DFT results

When Hg2PtBr6 (space group P-1) is calculated with r2SCAN+rVV10, the enthalpy of formation is -0.38 eV atom⁻¹.
We ran r2SCAN meta-GGA on BaLa2S4 (space group Cc, #9) and found that its enthalpy of formation is -2.49 eV atom⁻¹.
We ran r2SCAN+rVV10 on LaH(CN2) (space group P21/m) and found that its enthalpy of formation is -0.92 eV atom⁻¹.
We ran r2SCAN+U+rVV10 on Cs2CoO3 (space group Cmcm) and found that its enthalpy of formation is -1.38 eV atom⁻¹.
When TlAgSe (space group P63/mmc, #194) is calculated with r2SCAN+rVV10, the enthalpy of formation is -0.29 eV atom⁻¹. When TlAgSe (phase not stated) is measured, the formation enthalpy is -74.3 kJ/mol, or -0.257 eV/atom (298 K, EMF).
We ran r2SCAN meta-GGA on HfBe2 (space group P6/mmm, #191) and found that its enthalpy of formation is -0.20 eV atom⁻¹.
When lithium trifluoroberyllate (space group Pnma, #62) is calculated with r2SCAN meta-GGA, the enthalpy of formation is -3.19 eV atom⁻¹. In experiments on LiBeF3 (phase not stated), the formation enthalpy is -394.8 kcal/mol (298 K).
We ran r2SCAN meta-GGA on quicklime and found that its enthalpy of formation is -3.22 eV atom⁻¹. Measurements on it find a formation enthalpy of -635 kJ/mol (298 K, Kubaschewski thermochemical tables).
We ran DFT (PBE) on CrCoPt2 (space group P4/mmm, #123) and found that its enthalpy of formation is -0.19 eV atom⁻¹.
We ran r2SCAN meta-GGA on Ru(CN)2 (space group P42/mnm, #136) and found that its enthalpy of formation is 0.39 eV atom⁻¹.
When tungsten(VI) oxide (space group P21/c, #14) is calculated with r2SCAN+rVV10, the enthalpy of formation is -2.33 eV atom⁻¹. In the lab, WO3 (monoclinic, P21/c) shows a formation enthalpy of -842.7 kJ/mol, or -2.184 eV/atom (298 K).
When zinc manganite (space group Fddd, #70) is calculated with r2SCAN meta-GGA, the enthalpy of formation is -1.99 eV atom⁻¹. Measurements on ZnMn2O4 (hetaerolite, I41/amd) find a formation enthalpy of -1337 kJ/mol (298.15 K).
When Co2Cu (space group R-3m) is calculated with r2SCAN meta-GGA, the enthalpy of formation is 0.06 eV atom⁻¹.
We ran HSE06 hybrid DFT on LiBePO4 (space group Cc) and found that its enthalpy of formation is -2.60 eV atom⁻¹.
We ran r2SCAN meta-GGA on HfNi3 (space group Pm-3m, #221) and found that its enthalpy of formation is -0.47 eV atom⁻¹. As measured, HfNi3 (P63/mmc) has a formation enthalpy of -200 kJ/mol, or -0.52 eV per atom.
We ran r2SCAN meta-GGA on IrIn3 (space group I4/mmm) and found that its enthalpy of formation is -0.23 eV atom⁻¹.
When LuPtSn (space group P-62m, #189) is calculated with DFT (PBEsol), the enthalpy of formation is -1.07 eV atom⁻¹.
When BaSrPb (space group F-43m, #216) is calculated with r2SCAN meta-GGA, the enthalpy of formation is -0.69 eV atom⁻¹.
We ran r2SCAN meta-GGA on Tl3GdO4 (space group R-3m, #166) and found that its enthalpy of formation is -1.59 eV atom⁻¹.
When ThIrI (space group P4/nmm, #129) is calculated with r2SCAN meta-GGA, the enthalpy of formation is -1.11 eV atom⁻¹.
When MnCoP8 (space group C2, #5) is calculated with r2SCAN+rVV10, the enthalpy of formation is -0.34 eV atom⁻¹.
When MgGe(BO3)2 (space group R-3, #148) is calculated with HSE06 hybrid DFT, the enthalpy of formation is -2.36 eV atom⁻¹.
When Au2CrO4 (space group I41/amd, #141) is calculated with DFT (PBE), the enthalpy of formation is -0.94 eV atom⁻¹.
When K2BaSnSe4 (space group Fddd, #70) is calculated with DFT (PBE), the enthalpy of formation is -1.17 eV atom⁻¹.
When Mn(OH)4 (space group Pc) is calculated with r2SCAN+rVV10, the enthalpy of formation is -1.33 eV atom⁻¹.
We ran r2SCAN+U on KFeSn3O8 (space group Cm, #8) and found that its enthalpy of formation is -1.91 eV atom⁻¹.
We ran r2SCAN meta-GGA on Rh2Pt7B (space group P-6m2, #187) and found that its enthalpy of formation is -0.09 eV atom⁻¹.
When MgTiNi2H6 (space group Amm2, #38) is calculated with r2SCAN meta-GGA, the enthalpy of formation is -0.25 eV atom⁻¹.
We ran DFT (PBE) on Hf2ZrS6 (space group P-31m) and found that its enthalpy of formation is -1.57 eV atom⁻¹.
When UNSe (space group R-3m) is calculated with r2SCAN meta-GGA, the enthalpy of formation is -1.60 eV atom⁻¹.
We ran r2SCAN meta-GGA on YPtIn (space group P-62m, #189) (spin-restricted) and found that its enthalpy of formation is -1.13 eV atom⁻¹.
When TlBiO2 (space group P4/nmm, #129) is calculated with r2SCAN+rVV10, the enthalpy of formation is -1.01 eV atom⁻¹.